Computed values

When trigonal magnesium strontium sulfide Mg$_2$SrS$_3$ in P$\bar{3}$m1, No. 164 is calculated with DFT-PBEsol (remark: without LO-TO splitting), the ω$_{max}$(Γ) is 352 cm⁻¹.
When Ni4AuIn3 in P4/mmm is calculated with DFT-PBEsol (remark: without LO-TO splitting), the ω$_{max}$(Γ) is 215 cm⁻¹.
When tetragonal Zr$_4$AgGa intermetallic in I422, No. 97 is calculated with PET-OMat-S (machine-learned potential) (remark: without LO-TO splitting), the ω$_{max}$(Γ) is 232 cm⁻¹.
When rhombohedral tantalum tungsten molybdenum arsenide TaWMoAs$_3$ in R3, No. 146 is calculated with PET-OMat-S (machine-learned potential) (remark: without LO-TO splitting), the ω$_{max}$(Γ) is 265 cm⁻¹.
We ran r2SCAN+D3(BJ) on triclinic aluminum tin oxide Al$_2$Sn$_4$O$_{11}$ in P$\bar{1}$, No. 2 (remark: without LO-TO splitting) and found that its ω$_{max}$(Γ) is 1026 cm⁻¹.
When tetragonal Mg$_5$Ti$_3$ intermetallic in I4/mmm, No. 139 is calculated with DFT-PBEsol (remark: without LO-TO splitting), the ω$_{max}$(Γ) is 307 cm⁻¹.
When InGaS2 in R3m (on the lattice of InGaSe2) is calculated with HSE06+D3(BJ) (remark: without LO-TO splitting), the ω$_{max}$(Γ) is 320 cm⁻¹.
We ran SevenNet-l3i5 (machine-learned potential) on W3Ru in Immm (remark: without LO-TO splitting) and found that its ω$_{max}$(Γ) is 209 cm⁻¹.
When orthorhombic Ti$_2$Cr intermetallic in Cmcm, No. 63 (at 4 GPa) is calculated with PET-OMAD-S (machine-learned potential) (remark: without LO-TO splitting), the ω$_{max}$(Γ) is 274 cm⁻¹.
We ran DFT-PBEsol on rhombohedral PbGe$_2$Si$_3$N$_8$ in R$\bar{3}$m, No. 166 (remark: without LO-TO splitting) and found that its ω$_{max}$(Γ) is 831 cm⁻¹.
Measurements on unstrained HgSe (F-43m) find a highest zone-centre phonon of 133 cm⁻¹ (90 K, Raman scattering). We ran HSE06+D3(BJ) on cinnabar-type HgSe (+3% biaxial strain in the (11-20) plane, other dimensions held) (remark: without LO-TO splitting) and found that its ω$_{max}$(Γ) is 229 cm⁻¹.
Experimentally, unstrained BeO (bromellite, P63mc) has a highest zone-centre phonon of 1097 cm⁻¹ (Raman). We ran DFT (LDA) on β-BeO (+3% uniaxial strain along [100]) (remark: without LO-TO splitting) and found that its ω$_{max}$(Γ) is 982 cm⁻¹.